- InGaS₂ (indium gallium sulfide) (space group R3m, rhombohedral), freestanding sheet, 3 layers: DFT-PBEsol (remark: doubtful) VBM depth below vacuum 6.33 eV
- YScN₂ (yttrium scandium nitride), thin film exposing the (110) face, about 10 Å thick ({100} on the underlying cubic axes), with Al for the outermost Y: revTPSS VBM depth below vacuum 4.61 eV
- 3C-SiC (space group F-43m), (110) surface, 15.4 Å film, hydrogen-capped: PBEsol+D3 VBM depth below vacuum 5.06 eV
- CaGaGeH (space group P3m1), (11-20) surface, 10.4 Å film: PBE0@PBE VBM depth below vacuum 4.60 eV
- SnSi₃ (tin silicide) (space group Fmm2, orthorhombic), (0 1 0)-oriented surface, 14.4 Å film, hydrogen-capped: RPBE VBM depth below vacuum 4.25 eV
- CdO (space group F-43m), (110) surface, 10.9 Å film: PBE+D3 VBM depth below vacuum 5.68 eV
- InGaS₃ (indium gallium sulfide) (space group Cm, monoclinic), (0 1 0)-oriented surface, 7.7 Å film: DFT-PBE VBM depth below vacuum 6.33 eV
- WSSe (space group R3m), sheet, 2 layers: WC (remark: doubtful) VBM depth below vacuum 4.53 eV
- Si₂CGe (space group P3m1, trigonal), (11-20)-oriented surface, 6.8 Å film: DFT (r2SCAN) VBM depth below vacuum 4.62 eV
- AgSrSF (space group P4/nmm, tetragonal), (1 0 0)-oriented surface, 4.0 Å film: rev-vdW-DF2 VBM depth below vacuum 4.84 eV
- A-type Y₂O₃, (0001)-oriented surface, 11.6 Å film: HSEsol VBM depth below vacuum 7.45 eV
- Na₂ThF₆ (sodium thorium fluoride) (space group P-62m, hexagonal), (10-10)-oriented surface, 10.4 Å film: DFT (r2SCAN) VBM depth below vacuum 8.35 eV
- tungstenite (WS₂) (space group P6₃/mmc, hexagonal), freestanding sheet, 2 layers: BLYP VBM depth below vacuum 5.13 eV [measured: WS2 (R3m): ionisation energy 5.74 eV (film, 1 layer)]
- Y₂ScAlN₄ (yttrium scandium aluminum nitride) (space group R-3m, rhombohedral), (11-20)-oriented surface, 6.6 Å film: DFT-PBE VBM depth below vacuum 3.29 eV
- HfGeO₄ (space group Cmmm, orthorhombic), (1 0 0)-oriented surface, 6.6 Å film: optB88-vdW VBM depth below vacuum 8.21 eV
- wurtzite CdS (space group P63mc), (11-20) surface, 8.3 Å film: revPBE+D3 VBM depth below vacuum 6.03 eV [measured: CdS (P63mc): ionisation energy 7.21 eV]